Simulation summary

Calculations on SnHfS<sub>3</sub> in Pnma, No. 62 (uniaxial [010] strain of -1%) with PBEsol yield a calculated band gap of 0.80 eV.
Calculations on FeHg<sub>13</sub> in C2/m, No. 12 with PBEsol yield a mean atomic volume of 23.1 Å3/atom.
With GFN1-xTB (tight binding), we obtain for SiGe in R3m, No. 160 ((0001) biaxial strain, ε<sub>∥</sub> = +2.4%, ε<sub>⊥</sub> = 0) (remark: without LO-TO splitting) a highest optical phonon frequency at Γ of 362 cm-1. Measurements on Si0.5Ge0.5 (diamond-type random alloy, Fd-3m) find a highest zone-centre phonon of 490 cm⁻¹ (film, 300 K, Raman scattering).
Calculations on TiSiO<sub>4</sub> in Cmmm, No. 65 with HSE03 yield a calculated band gap of 2.31 eV.